Calculated properties

When Ga2CS in P3m1, trigonal is calculated with LDA, the volume is 15.6 Å^3/atom.

We ran LDA on In3GaSe2S2 in P3m1 and found that its electron effective mass is 0.09 m0.

We ran PBE on NaLi6BiO6 in R-3m, rhombohedral and found that its elastic stiffness constant C13 is 48.37 GPa, its elastic stiffness constant C33 is 164.8 GPa, its elastic stiffness constant C44 is 36.86 GPa, its Poisson's ratio (Hill) is 0.355, its longitudinal wave velocity of the polycrystalline aggregate is 5.372 km/s and its transverse wave speed cT in a polycrystalline solid is 2.548 km/s.

When ordered Sn0.5Ge0.5 in I-4m2, tetragonal (ε_biax = +1% in the (110) plane) is calculated with GFN1-xTB (tight binding), the volume is 20.2 Å^3/atom.

When Ti3Co3Ge2Si in P-6, hexagonal is calculated with optB88-vdW, the mean density of states in a window of roughly ±0.2 eV centred on EF is 0.806 states/eV per atom.

When lanthanum aluminum oxide in I4/mcm, tetragonal is calculated with PBEsol, the unit-cell parameter a is 5.329 Å, the cell parameter along the c axis is 7.593 Å, the density is 6.588 g/cm^3 and the average distance from each atom to its closest neighbor is 2.022 Å. When LaAlO3 (pseudocubic perovskite, R-3c) is measured, the density is 6.51 g/cm³ (single crystal, 298 K).

When Mg6S5Te in P3m1 is calculated with SevenNet-l3i5 (machine-learned potential), the K0 is 51 GPa.

When L12 TiCo3 (ε_biax = -1% in the (110) plane) is calculated with PBEsol, the density is 8.587 g/cm^3, the average distance from each atom to its closest neighbor is 2.480 Å, the smallest first-neighbour distance of titanium is 2.480 Å, the d_max from Ti to its first coordination shell is 2.498 Å and the out-of-plane strain normal to (110) is -0.292 %.

We ran PET-OMat-S (machine-learned potential) on AuAgNi2In2 in P-6m2 (remark: without LO-TO splitting) and found that its highest Γ-point phonon frequency is 193 cm⁻¹.

When 1T-HfS2 in P-3m1 is calculated with GW (G0W0@LDA), the calculated E_gap is 1.81 eV. Experiment gives it a band gap of 2.0 eV (1T layered).

We ran PBEsol on ZrCd3 in Pm-3m, cubic and found that its K0 is 91 GPa.

When Ge3C in Pmn2_1, orthorhombic (in the unit cell of Si3C) is calculated with PBEsol, the mean density of states in a window of roughly ±0.2 eV centred on EF is 0.115 states/eV per atom.

When Cu3Au-type PdAu3 is calculated with WC (remark: doubtful), the mean density of states in a window of roughly ±0.2 eV centred on EF is 0.316 states/eV per atom.

We ran PBE on InSbTe3 in Immm, orthorhombic (pressurized to 6 GPa) and found that its d_max from Te to its first coordination shell is 3.190 Å and its relative volume variation is -10.16 %.

When Li2PbSb2O7 in I4/mmm is calculated with PBE0@PBE, the calculated E_gap is 2.38 eV.

When ZnNi3O4 in R-3m (-2% biaxial strain in the (0001) plane) is calculated with PET-OMat-S (machine-learned potential), the strain-induced change in total energy is 7.238 meV/atom and the direction-averaged in-plane stress σip (positive for tension) is -6.295 GPa.

We ran PW91 on Al3PAs2 in P3m1, trigonal and found that its directionally averaged hole effective mass (harmonic mean) is 0.275 m0.

When GaAl2N3 in P3m1, trigonal (ε_biax = +3% in the (0001) plane, all other strains zero) is calculated with PBE0@PBE, the calculated E_gap is 4.36 eV. Measurements on GaAl2N3 (alloy, P63mc) find a band gap of 4.87 eV (film, optical transmittance and reflectance).

When GaAl6N7 in R3m (+3% biaxial strain in the (0001) plane, other dimensions held) is calculated with PBEsol, the electron effective mass is 0.25 m0.

We ran rev-vdW-DF2 on PbTiCSe in R3m, rhombohedral (ε_biax = -1.5% in the (0001) plane) and found that its volume is 24.1 Å^3/atom.

When stannite copper zinc tin sulfide (+1% [001] uniaxial strain) is calculated with PBE, the unit-cell parameter a is 5.444 Å, the cell parameter along the c axis is 11.07 Å, the density is 4.449 g/cm^3, the average distance from each atom to its closest neighbor is 2.345 Å, the smallest first-neighbour distance of zinc is 2.377 Å and the d_max from Zn to its first coordination shell is 2.377 Å. When unstrained Cu2ZnSnS4 (kesterite, I-42m) is measured, a = 5.427, c = 10.848 Å (powder, X-ray diffraction) and the density is 4.54 g/cm³ (powder, measured density, not X-ray, direct density measurement).

We ran r2SCAN on a sheet of GeS (+1.5% uniaxial strain along a shortest lattice vector) and found that its strain-induced change in total energy is 1.009 meV/atom and its in-plane uniaxial stress (+ tensile, − compressive) is 0.501 N/m.

When Hf2Zr2SnS10 in P-3m1 is calculated with PBE+D3(BJ), the volume is 21.8 Å^3/atom.

We ran PET-OMat-S (machine-learned potential) on AlNbAs2Cl2 in P2/m (remark: doubtful: it includes the strain energy of another functional's geometry) and found that its formation energy from the elements is -0.51 eV/atom.

When germanium(II) fluoride in Pnma, orthorhombic (ε_biax = -0.75% in the (001) plane) is calculated with PBE+D3(BJ), the electron effective mass is 1.02 m0.

When MnReS4 in P-1, triclinic (-2.25% strain along [001], no Poisson relaxation) is calculated with PBE+D3(BJ) (remark: doubtful), the electron effective mass is 3.42 m0.

We ran rev-vdW-DF2 on MnNbI6 in P-31m, trigonal and found that its largest local magnetic moment (spin contribution) is 4.054 μ_B.

When a sheet of BiPSeTe2 is calculated with HSE03 (remark: doubtful), the electron affinity χ is 4.44 eV.

We ran PBEsol on yttrium orthoniobate in P2_1/c, monoclinic (ε_biax = +1.2% in the (001) plane) and found that its strain-induced change in total energy is 2.960 meV/atom and its direction-averaged in-plane stress σip (positive for tension) is 3.242 GPa.

We ran r2SCAN on ordered Cd0.125Zn0.875S in P3m1, trigonal (+5.4% [0001]/[1-100] shear strain) and found that its minimum optical phonon frequency ω_min at the Γ point (imaginary modes negative) is 28.21 cm⁻¹, its average high-frequency dielectric constant is 5.473 and its n_avg (long-wavelength limit, mean over directions) is 2.339.

When barium triselenide in P-42_1m, tetragonal (+3% [100] uniaxial strain) is calculated with PBEsol, the calculated E_gap is 0.79 eV. Experiment gives unstrained BaSe3 (P-421m) a band gap of 1.6 eV (powder, optical absorption edge).

We ran PBE on In3PSb2 in Cmcm (remark: doubtful: the cells may differ in a second way, such as a distortion that only some of them made, so their differences needn't come from the stated change) and found that its mean density of states in a window of roughly ±0.4 eV centred on EF is 0.446 states/eV per atom and its energy relative to the I4/mmm ordering is -27.69 meV/atom.